First-principles data

r²SCAN run on BeGa2O4 [I-42d], temperature: 300 finished: lattice thermal conductivity κL in the c direction at 300 K from the phonon BTE with the r2SCAN functional = 25.59 W m-1 K-1, lattice heat conductivity over linear thermal expansivity (λ_lat/α) at 300 K with the r2SCAN functional = 9.36 MW/m
r2SCAN+rVV10 run on rhombohedral BiSiTe3 [No. 148], temperature: 300 finished: lattice thermal conductivity κL in the c direction at 300 K from the phonon BTE with the r2SCAN functional = 0.76 W m-1 K-1 [observed: thermal conductivity = 0.85 W/(m K) (polycrystal, 310 K, less the electrons' part)]
r²SCAN run on orthorhombic ZnGa2GeN4 [No. 31], temperature: 300, grain: 20 finished: lattice thermal conductivity κL in the c direction at 300 K from the phonon BTE with the r2SCAN functional = 93.85 W m-1 K-1
r²SCAN run on orthorhombic Ba2HgTe3 [No. 62], temperature: 300 finished: lattice thermal conductivity κL in the c direction at 300 K from the phonon BTE with the r2SCAN functional = 0.45 W m-1 K-1
r²SCAN run on Li3TaTe4 [I-42m], temperature: 300 finished: lattice thermal conductivity κL in the c direction at 300 K from the phonon BTE with the r2SCAN functional = 1.07 W m-1 K-1
r²SCAN run on monoclinic LaAgZnTeO6 [No. 4], temperature: 300 finished: lattice thermal conductivity κL in the c direction at 300 K from the phonon BTE with the r2SCAN functional = 1.47 W m-1 K-1
r²SCAN run on zinc-blende GaN [No. 216], temperature: 300 finished: lattice thermal conductivity κL in the c direction at 300 K from the phonon BTE with the r2SCAN functional = 224.07 W m-1 K-1 [observed: GaN (P63mc): thermal conductivity = 200 W/(m K) (along c)]
r²SCAN run on stannite Cu2ZnSiTe4 [No. 121], temperature: 300 finished: lattice thermal conductivity κL in the c direction at 300 K from the phonon BTE with the r2SCAN functional = 7.22 W m-1 K-1
r2SCAN+rVV10 run on Lu2O2Se [P-3m1], temperature: 300 finished: lattice thermal conductivity κL in the c direction at 300 K from the phonon BTE with the r2SCAN functional = 11.41 W m-1 K-1
r²SCAN run on orthorhombic IrPS [No. 29], temperature: 300 finished: lattice thermal conductivity κL in the c direction at 300 K from the phonon BTE with the r2SCAN functional = 53.52 W m-1 K-1
r2SCAN+rVV10 run on SrThAsP [I41md], temperature: 300, grain: 50 finished: lattice thermal conductivity κL in the c direction at 300 K from the phonon BTE with the r2SCAN functional = 5.05 W m-1 K-1, r²SCAN+vdW ratio κph(50 nm grains)/κph(bulk) at 300 K = 45 %
r²SCAN run on trigonal CaTiTa2V2Co2Ru3Sb6 [No. 156], temperature: 300 finished: lattice thermal conductivity κL in the c direction at 300 K from the phonon BTE with the r2SCAN functional = 2.99 W m-1 K-1
r²SCAN run on tetragonal ZnGa2TiN4 [No. 121], temperature: 300 finished: lattice thermal conductivity κL in the c direction at 300 K from the phonon BTE with the r2SCAN functional = 59.26 W m-1 K-1, r2SCAN isotope effect P = (κ_pure − κ_nat)/κ_nat on the lattice thermal conductivity at 300 K = 6.9 %
r²SCAN run on cubic CaMg3O4 [No. 221], temperature: 300 finished: lattice thermal conductivity κL in the c direction at 300 K from the phonon BTE with the r2SCAN functional = 13.06 W m-1 K-1
r²SCAN run on rhombohedral Y2ThSi12O4 [No. 166], temperature: 300 finished: lattice thermal conductivity κL in the c direction at 300 K from the phonon BTE with the r2SCAN functional = 7.45 W m-1 K-1
r²SCAN run on tetragonal Ag2BiZn2GaTe2O12 [No. 142], temperature: 300 finished: lattice thermal conductivity κL in the c direction at 300 K from the phonon BTE with the r2SCAN functional = 1.16 W m-1 K-1